{"compound": "C14 Ni3Ta2Si(10-11)", "method": "r2SCAN", "γ_surf [J m⁻²]": 2.8}
{"compound": "cubic RhSbTe", "space_group": "P213", "method": "strained cells' levels (r2SCAN, without spin-orbit coupling)", "hole deformation potential [eV]": 1.7}
{"compound": "HfZr5C4", "space_group": "C2/m", "method": "r2SCAN", "calculated electronic band gap [eV]": 0.0}
{"compound": "triclinic MgSiO3", "space_group": "P-1", "method": "r2SCAN", "volume [Å³ per atom]": 10, "experiment": "MgSiO3 (Pbca): volume = 10.40 Å³/atom (diffraction)"}
{"compound": "cubic Mg2Si", "space_group": "Fm-3m", "system": "temperature: 300", "method": "Boltzmann equation in PBEsol", "average lattice thermal conductivity at 300 K from the Boltzmann transport equation (PBEsol) [W/mK]": 10.60, "smallest principal value of the PBEsol BTE lattice thermal conductivity tensor at 300 K [W/mK]": 10.60, "lattice thermal conductivity anisotropy κ_max/κ_min at 300 K (PBEsol, BTE)": 1.00, "phonon ⟨Γ/ω⟩ at 300 K (PBEsol, BTE) [%]": 1.71, "fraction of lattice thermal conductivity due to wave-like tunneling at 300 K from the Boltzmann transport equation with PBEsol [%]": 1.28, "experiment": "thermal conductivity = 7.9 W/(m K) (antifluorite, lattice part)"}
{"compound": "rhombohedral Sc7NiBr12", "space_group": "R-3", "method": "r2SCAN", "shear modulus μ [GPa]": 19, "tensile modulus [GPa]": 46}
{"compound": "hexagonal GaFe3Ge2", "space_group": "P6/mmm", "system": "j: 1.3, double counting: fixed, bands: r2scan, kelvin: 600", "method": "r2SCAN+DMFT at 600 K with J = 1.3 eV and a fixed double counting, paramagnetic, with an assumed rate for phonons", "electrical resistivity ρ of the paramagnetic phase at 600 K from DMFT [μΩ cm]": 167, "paramagnetic-state thermoelectric power at 600 K from dynamical mean-field theory [μV K⁻¹]": -7}
{"compound": "normal spinel TiMg2O4", "space_group": "Fd-3m", "method": "r2SCAN+U", "shear modulus μ [GPa]": 88, "tensile modulus [GPa]": 225}
{"compound": "triclinic Ni5Li2O9", "space_group": "P1", "method": "r2SCAN", "remark": "the magnetic order is undecided", "maximum local moment m_max [Bohr magnetons]": 1.45, "volume magnetization μ_0M [T]": 0.00, "energy advantage of parallel spin alignment over the best alternative arrangement [meV per magnetic atom]": -45}
{"compound": "perovskite LuLaO3", "method": "r2SCAN", "lattice thermal conductivity along the most conductive direction at 300 K (BTE, r2SCAN) [W/mK]": 2.87}
{"compound": "chalcopyrite ZnSiP2", "system": "temperature: 300", "method": "r2SCAN", "lattice thermal conductivity along the c axis at 300 K (BTE, r2SCAN) [W/mK]": 27.95, "r2SCAN isotope effect P = (κ_pure − κ_nat)/κ_nat on the lattice thermal conductivity at 300 K [%]": 3.5}
{"compound": "orthorhombic Zn2Ba3Ge2", "space_group": "Immm", "method": "r2SCAN", "net magnetization [μ_B/atom]": 0.0}